With WC, we obtain for Au2CdSiS3Te (Cm) a calculated minimum direct band gap of 0.499 eV.

Calculations on ordered Sr0.5Ca0.5Si2O5 (P1) with WC yield a calculated minimum direct band gap of 5.070 eV.

With HSE06 hybrid DFT, we obtain for Ca3MgTe4O16 (C2) a calculated minimum direct band gap of 3.558 eV.

Calculations on perovskite cadmium titanate (Pnma) with evGW0@r²SCAN yield a calculated minimum direct band gap of 3.845 eV. Measurements on CdTiO3 (Pnma) find a band gap of 2.8 eV (powder, diffuse reflectance).

With HSE06+D3(BJ), we obtain for C4H6O2Te2 (P-1) a calculated minimum direct band gap of 1.931 eV.

With HSE06 hybrid DFT, we obtain for okayamalite (Ca2B2SiO7) ([100] axis strained by +2%, remaining dimensions unchanged) a calculated minimum direct band gap of 7.644 eV.

With r2SCAN meta-GGA, we obtain for ordered Ga0.6Al0.4As (I-4m2) (+3% [100] uniaxial strain) a calculated minimum direct band gap of 1.216 eV. In experiments on Ga0.6Al0.4As (alloy, F-43m), the band gap is 1.92 eV (film, 296 K, band-edge photoluminescence peak energy, composition by AES).

With DFT (PBEsol), we obtain for CsAuO (I4/mmm) a calculated minimum direct band gap of 1.201 eV.

With r²SCAN+rVV10, we obtain for C9H7As3 (P-1) (pressure: 2 GPa) a calculated minimum direct band gap of 0.734 eV.

With HSE06+D3, we obtain for krypton (P63/mmc) (+1% [1-100] uniaxial strain) a calculated minimum direct band gap of 8.641 eV and a hole effective mass (harmonic mean over directions) of 3.157 m₀. When unstrained Kr (solid, Fm-3m) is measured, the band gap is 11.61 eV.

Calculations on matlockite-type CaFCl (under biaxial strain of +2.4% in the (001) plane, other dimensions fixed) with DFT (PBEsol) yield a calculated minimum direct band gap of 5.580 eV.

With DD-r²SCANH, we obtain for CsIrS2 (R3m) a calculated minimum direct band gap of 2.501 eV.

Calculations on RhSb2 (P21/c) (-2.4% uniaxial strain along [100]) with HSE06 hybrid DFT yield a calculated minimum direct band gap of 0.366 eV.

Calculations on C16H4F6P2S2 (P-1) with rVV10 (remark: doubtful: the cell isn't fully relaxed) yield a calculated minimum direct band gap of 1.635 eV.

Calculations on SrSi2-type barium disilicide (-1.2% (001) biaxial strain) with evGW@r²SCAN (remark: doubtful) yield a calculated minimum direct band gap of 0.308 eV. Experimentally, BaSi2 (Pnma) has a smallest direct gap of 1.39 eV (film, 500 nm, 295 K, direct absorption edge from photocurrent spectrum).

Calculations on orthorhombic-I HfO2 (Pbca) (+2% uniaxial strain along [100], other dimensions held) with r2SCAN meta-GGA yield a calculated minimum direct band gap of 4.926 eV. When unstrained HfO2 (phase not stated) is measured, the smallest direct gap is 5.9 eV.

With HSEsol, we obtain for C8H8ClNO6 (P-1) a calculated minimum direct band gap of 4.028 eV.

With r2SCAN meta-GGA, we obtain for tin telluride (Pnma) a calculated minimum direct band gap of 0.771 eV. Experiment gives SnTe (Fm-3m) a band gap of 0.2 eV.

With DFT-LDA, we obtain for wolframite InTaO4 (P2/c) (-0.5% biaxial strain in the (001) plane) a calculated minimum direct band gap of 3.690 eV.

With r²SCAN+D3(BJ), we obtain for Ga2InB3N6 (P-62m) a calculated minimum direct band gap of 0.935 eV.

With HSE06 hybrid DFT, we obtain for Hf2ZrTiO8 (C2/m) (+1.5% biaxial strain in the (001) plane) a calculated minimum direct band gap of 4.100 eV, a hole effective mass (harmonic mean over directions) of 2.029 m₀, an E_strain of 5.292 meV per atom and an average of the two in-plane principal stresses (tension taken as positive) of 4.940 GPa.

With r2SCAN meta-GGA, we obtain for BaSr2AlO4F (I4/mcm) (-2.4% biaxial strain in the (110) plane) a calculated minimum direct band gap of 5.176 eV.

Calculations on Hf2N2O (C2/m) (-1% (001) biaxial strain) with r2SCAN meta-GGA yield a calculated minimum direct band gap of 2.604 eV.

With HSE06+D3, we obtain for C18H12Br4 (P-1) (+1.2% (001) biaxial strain) a calculated minimum direct band gap of 2.238 eV.

With HSE06 hybrid DFT, we obtain for lead metastannate (R-3) (remark: doubtful: it relaxed to a cell whose proportions differ from the given one's by over 8%) a calculated minimum direct band gap of 4.501 eV. In the lab, PbSnO3 (Fd-3m) shows a band gap of 2.8 eV (powder, UV-vis diffuse reflectance).

Calculations on C5H5Cl3Zr (P21/m) (pressure: 1.5 GPa) with HSE06+D3 yield a calculated minimum direct band gap of 4.615 eV.

Calculations on ordered Ga0.5Al0.5Se0.875S0.125 (P3m1) (+4.5% (0001) biaxial strain) with HSE06+D3 yield a calculated minimum direct band gap of 0.994 eV, an E_strain of 34.13 meV per atom and an average of the two in-plane principal stresses (tension taken as positive) of 4.604 GPa.

With HSE06 hybrid DFT, we obtain for CaInI3 (R3m) a calculated minimum direct band gap of 4.261 eV, a Voigt–Reuss–Hill shear modulus of 6.23 GPa, a VRH-averaged elastic modulus E of 16.12 GPa, a stiffness matrix element C11 of 21.64 GPa, a stiffness matrix element C12 of 8.60 GPa and a stiffness matrix element C13 of 9.53 GPa.

Calculations on LiIn2S3I (Cm) (on the lattice of LiIn2Se3I) with HSE12s yield a calculated minimum direct band gap of 2.326 eV.

Calculations on barium orthosilicate (P21/m) (-1.2% (100) biaxial strain) with PBEsol+D3(BJ) yield a calculated minimum direct band gap of 4.484 eV.

Calculations on ordered SnTe0.25S1.75 (P3m1) (+3% (0001) biaxial strain) with HSE06+D3(BJ) yield a calculated minimum direct band gap of 1.713 eV.

Calculations on strontium pyrotantalate (Cmc21) (+1% (001) biaxial strain) with HSE06 hybrid DFT yield a calculated minimum direct band gap of 4.340 eV. Experiment gives unstrained Sr2Ta2O7 (Cmcm) a band gap of 4.5 eV.